Simulation summary

TaVSi4 [P6422] by r2SCAN meta-GGA -> density 7.03 g cm⁻³, signed distance to the hull of all other phases (positive above) 32 meV per atom, E_coh 5.65 eV per atom, DOS at the Fermi level 0.45 per eV per atom
SmAuBi2 [P4/nmm] by DFT (PBEsol) -> E_form -0.60 eV per atom
W4B4Se11S [P-3m1] by r2SCAN+rVV10 -> rigidity modulus 39 GPa, elastic modulus (E) 93 GPa
SrAl4 [I4/mmm] by r2SCAN, for the best-conducting or the mean polarisation (remark: above a zero of ε1 at 1.26 eV that is too damped to count) -> energy of the first plasmon for the polarisation of highest conductivity or averaged over polarisations 12.82 eV
(101)-oriented Cu4Ge11Te13 surface [Cm] by r2SCAN meta-GGA -> E_surf 0.24 J m-2
Sr4TlPb3 [Im-3m] by r2SCAN meta-GGA -> rigidity modulus 9 GPa, elastic modulus (E) 26 GPa
K8Sr4Hg4BiSb3As4 [Pm] by r2SCAN+rVV10 -> E_coh 2.45 eV per atom
Ag2ScInTe4 [I-42m] by r2SCAN+rVV10 -> magnetization M 0.00 μB per atom
(0001)-oriented Y4BiTe4 surface [P-3m1] by r2SCAN+rVV10 -> work function φ 4.86 eV
ScIr3B [P4/mbm] by r2SCAN meta-GGA (remark: the magnetic order is undecided) -> magnetization M 0.00 μB per atom
BaMg2Ag4 [I4/mmm] by r2SCAN meta-GGA -> plasma frequency anisotropy ωp,mid/ωp,max along the principal axes 0.93, solar absorptance of a flat surface 30 %, visible light transmission (VLT) at 10 nm film thickness 37 %, localized surface plasmon resonance quality factor −ε1/ε2 at 350 nm 0.85, reflectivity R(λ = 350 nm) 54 %, reflectance contrast between polarisations at 350 nm 4 points
Sr2Hg4Nb3O10 [Cmmm] by r2SCAN+rVV10, from the optical spectrum -> Drude plasma frequency 2.70 eV
SiN [Pbca] by r2SCANh, of the electrons alone, at long wavelengths -> double refraction 0.036, refractive index 2.173; vs observed: SiN (phase not stated): refractive index 2.2 (at 1550 nm, LPCVD film, nominal composition)
SnWO4 [Pnna] by r2SCAN meta-GGA -> magnetization M 0.00 μB per atom
SbTeI [C2/m], temperature: 300 by Boltzmann equation in r2SCAN+rVV10 -> isotropically averaged lattice contribution to the thermal conductivity at 300 K (vdW-corrected r2SCAN) 1.14 W/m-K, smallest principal value of the lattice thermal conductivity tensor at 300 K from the Boltzmann transport equation with r²SCAN 0.45 W/m-K, ratio of κL in the most conductive direction to that in the least conductive at 300 K (Boltzmann transport, r²SCAN) 4.83, average phonon broadening relative to mode frequency at 300 K from the BTE with the r2SCAN functional 2.82 %, relative coherence contribution to the lattice thermal conductivity at 300 K (BTE, r2SCAN) 5.66 %
ordered Hf0.5Ti0.5N [I41/amd] by DFT (PBEsol) -> rigidity modulus 178 GPa, elastic modulus (E) 441 GPa
La2MgTiO6 [P21/c] by r2SCAN meta-GGA -> rigidity modulus 91 GPa, elastic modulus (E) 229 GPa
AgZnIn4 [P4/nbm] by r2SCAN meta-GGA -> density 7.91 g cm⁻³, signed distance to the hull of all other phases (positive above) 37 meV per atom, E_coh 2.33 eV per atom, DOS at the Fermi level 0.38 per eV per atom
SrCu2SiTe4 [I-42m] by HSE06+D3 -> magnetization M 0.00 μB per atom
chalcopyrite CuGaTe2 [I-42d] by r2SCAN+rVV10 -> lattice contribution to the thermal conductivity along a at 300 K (Boltzmann transport, r2SCAN functional) 13.16 W/m-K, lattice contribution to the thermal conductivity along b at 300 K (Boltzmann transport, r2SCAN meta-GGA) 13.16 W/m-K, κL along c at 300 K (r2SCAN-BTE) 13.14 W/m-K, phonon mean free path at 50% cumulative lattice thermal conductivity at 300 K (BTE, r2SCAN) 193.6 nm, mean κ_lat at 300 K with no phonon–isotope scattering (r2SCAN phonon BTE) 13.42 W/m-K, four-phonon scattering rate of heat-carrying phonons normalized to their total rate at 300 K (Boltzmann equation, r2SCAN functional) 15.9 %; vs observed: thermal conductivity 0.064 W/(cm K) (chalcopyrite), thermal conductivity 5.5 W/(m K) (polycrystal, 97% dense, 300 K, absolute steady-state method)
BeAl4S7 [C2/m] by a fit to the RPA's screening (on r2SCAN's bands) -> screening parameter μ 1.29 Å⁻¹
HfNiSi [P-62m] by HSE06 hybrid DFT -> theoretical band gap 0.00 eV
Hf2O [Pnnm] by phonons alone in r2SCAN, at 300 K -> electron MFP at 300 K from r²SCAN 10.5 nm
Ti12Ir2PtSi [Fm-3] by r2SCAN meta-GGA -> rigidity modulus 52 GPa, elastic modulus (E) 140 GPa